Calculated properties

FrKScAgCl6 [F-43m, no. 216] by TM → theoretical band gap 3.25 eV
AsS [Cmc21, no. 36], at p = 4.5 GPa by DFT-r2SCAN → theoretical band gap 0.00 eV [measured: AsS (P21/c) at ambient pressure: band gap = 2.4 eV (single crystal, photoconductivity threshold)]